DFT results

## Ba2TiNbO6 (space group P4/mmm, #123)
rSCAN results
remark: doubtful: it includes the strain energy of another functional's geometry
energy of formation: -3.27 eV per atom

## Heusler VMn2Al (space group Fm-3m), (110) surface, 6.1 Å film
PBEsol results
remark: doubtful
net moment: 0.78 μB per atom

## metallic silver (Ag)
r2SCAN results
density of states within about 0.4 eV of the Fermi level: 0.273 states/eV per atom
shear modulus (Hill average): 30.79 GPa
Young's modulus (Hill average): 84.13 GPa
elastic constant C11: 127.0 GPa
elastic constant C12: 93.56 GPa
elastic constant C44: 46.28 GPa
lab value: shear modulus = 30.3 GPa (fcc), Young's modulus = 76 GPa (fcc, annealed), C11 = 124 GPa (single crystal, 300 K), C12 = 97.3 GPa, C44 = 46 GPa (single crystal, 300 K)

## GeSi4C (space group Imm2), neutral H interstitial, 30-atom cell
PBEsol results
density of states within about 0.4 eV of the Fermi level: 0.127 states/eV per atom

## vanadium(IV) sulfide (VS2) (space group P-3m1, #164), atomically thin sheet, 1 layer
LDA results
work function: 5.68 eV

## H4NF (space group P6_3mc, #186), (10-10) slab, 7.5 Å film
LDA results
electron affinity: 1.30 eV

## HfPtS4 (space group P2/m)
PBE+D3(BJ) results
bulk modulus: 42 GPa

## gold (Au), Au_i^{0} center, 27-atom cell, from the pure elements
AM05 results
remark: doubtful: it includes the strain energy of another functional's geometry
defect formation energy: 4.75 eV

## B6C3SeS2, Te substituting for S in a sheet, 1 in 6
PBEsol results
lattice constant a: 5.017 Å
height between the outermost atoms: 3.290 Å
mean distance from the doped site to its 3 nearest neighbours: 2.250 Å
change in area per atom: 1.424 %

## aluminium monoxycarbide (Al2CO) (space group P-6m2, #187), (11-20) slab, 8.6 Å film
PBE results
electron affinity: 2.71 eV

## red copper oxide (Cu2O) (space group Pn-3m, #224), (111) slab, 4.9 Å film
PBEsol results
ionization potential: 5.25 eV
lab value: ionisation energy = 5.54 eV (cuprite, simple cubic, (111) face, 300 K, photoemission with 6 eV laser light)

## Ir2Al9 (space group P2_1/c, #14)
PET-OMat-S (machine-learned potential) results
volume: 16.5 Å³ per atom
lab value: volume = 16.23 Å³/atom (diffraction)

## hexagonal close-packed technetium
r2SCAN+rVV10 results
density of states within about 0.2 eV of the Fermi level: 0.963 states/eV per atom
mean Fermi velocity: 5.524 10⁵ m/s

## InGaTe2, atomically thin sheet
PBE results
remark: doubtful
electron affinity: 3.78 eV

## sodium chromate(VI) (Na2CrO4) (space group Cmcm, #63), Cd_Na center (4-fold site), 1 in 12
r2SCAN results
lattice constant a: 5.861 Å
lattice constant b: 9.174 Å
lattice constant c: 7.037 Å
mean distance from the doped site to its 4 nearest neighbours: 2.248 Å

## NbC (space group F-43m), Ga substituting for Nb, 1 in 16
PBE results
remark: doubtful
mean distance from the doped site to its 4 nearest neighbours: 2.083 Å

## HfTiSe4, atomically thin sheet
r2SCAN results
ionization potential: 5.63 eV

## NaGe3P3 (space group Pmc2_1, #26), As_P center (site 1 of 3), 1 in 12
PBEsol+D3 results
remark: doubtful: it includes the strain energy of another functional's geometry
substitution energy: 0.04 eV

## Mg3P2 (space group Ia-3), neutral Mg interstitial, 40-atom cell
PBE results
largest shift of a host atom: 0.245 Å

## Ru2NiAl3 (space group Cmmm, #65), (100) slab, 4.1 Å film
PBEsol results
work function: 4.80 eV

## Sn4SeS3 (space group Pm, #6), atomically thin sheet, 2 layers
HSE06@PBE results
remark: doubtful
ionization potential: 4.37 eV

## cubic Laves phase HfFe2, Mn_Fe center, 6.25% Mn
PBE results
lattice constant a: 6.978 Å
mean distance from the doped site to its 6 nearest neighbours: 2.474 Å
change in volume per atom: -0.098 %

## CoTiO3 (space group R-3), (0001) surface, 14.0 Å film
SevenNet-0 (machine-learned potential) results
surface energy: 0.61 J/m²

## CoPt, (001)-oriented film, about 9 Å thick ({311} on the underlying cubic axes)
PBEsol results
work function: 5.35 eV

## Pb3Si3N8 (space group C2), S substituting for N (site 1 of 4), 12.5% S
r2SCAN results
lattice constant a: 9.958 Å
lattice constant b: 7.649 Å
lattice constant c: 6.965 Å
mean distance from the doped site to its 2 nearest neighbours: 2.256 Å
change in volume per atom: 11.03 %

## Pd2SiGe (space group Pmc21), Al substituting for Si, 1 in 8
r2SCAN results
remark: doubtful: it includes the strain energy of another functional's geometry
substitution energy: -0.80 eV

## YB2, (11-20) film, about 12 Å thick, with Sc for the outermost Y
PBEsol results
work function: 3.61 eV

## α-cristobalite silicon(IV) oxide, (001) slab, 7.0 Å film
HSE06 results
theoretical band gap: 5.23 eV
lab value: bulk SiO2 (phase not stated): band gap = 9.0 eV (indirect)

## Na2BiSbO6 (space group R3, #146)
AM05 results
remark: doubtful
hole mass (harmonic mean over directions): 5.731 m_e

## HfZr3Mn8 (space group P3m1, #156)
PET-OMat-S (machine-learned potential) results
shear modulus (Hill average): 34.28 GPa
Young's modulus (Hill average): 95.24 GPa
highest zone-centre vibration of the computed cell: 292.6 cm⁻¹
energy of mixing from ZrMn2 and HfMn2 in the P63/mmc structure: 0.814 meV/atom
Poisson's ratio (Hill average): 0.389
longitudinal speed of sound in a polycrystal: 4.672 km/s

## BaSeS (space group Cc, #9), (010) slab, 7.4 Å film
PBE results
surface energy: 0.54 J/m²

## Ga7AlN2P6 (space group Cm, #8)
r2SCAN+D4 results
theoretical gap between filled and empty levels: 0.000 eV